First-principles data

- cubic perovskite rubidium triiodoplumbate: DFT-PBE min. optical phonon freq. at Γ (imag. as negative) -29.66 cm-1
- SiO2 in C2221, +3% uniaxial strain along [001]: DFT-r2SCAN volume per atom 15 Å³/atom [experiment: unstrained SiO2 (C2221): volume 15.08 Å³/atom (diffraction)]